According to DFT (PBE), ordered Zr0.5Ti0.5N (R-3m, rhombohedral) has a density of states within about 0.2 eV of the Fermi energy of 0.410 states/eV per atom.
At the DFT-LDA level, a neutral O interstitial in CsLiSO4 (P63) (28-atom cell, from the pure elements) (remark: doubtful: it includes the strain energy of another functional's geometry) shows an E_f of 1.1 eV.
At the PET-OMat-S (machine-learned potential) level, LaPt5 (P6/mmm, hexagonal) shows an average volume per atom of 19 Å3/atom. In the lab, it shows a volume of 18.42 Å³/atom (diffraction).
At the PET-OMAD-S (machine-learned potential) level, ordered In0.25Ga0.75P0.5As0.5 (Pm, monoclinic) shows an average volume per atom of 23 Å3/atom.
At the HSEsol level, a two-dimensional structure of TlGaSeTe (R3m, rhombohedral) (2 layers) (remark: doubtful) shows an ionization energy of 4.6 eV.
At the BLYP level, PtPdNi2SiGe3 (Pm) shows a density of states within about 0.4 eV of the Fermi energy of 0.353 states/eV per atom and a PtPdNi2Si4–PtPdNi2Ge4 mixing energy (Pm endmembers as reference) of 8.709 meV/atom.
According to HSE06@PBE, a sheet of CdCl2 (R-3m) (3 layers) has an electron affinity of 3.9 eV.
According to optB86b-vdW, c-Si has a calculated electronic band gap of 0.6 eV. Experiment gives it a band gap of 1.1 eV (bulk).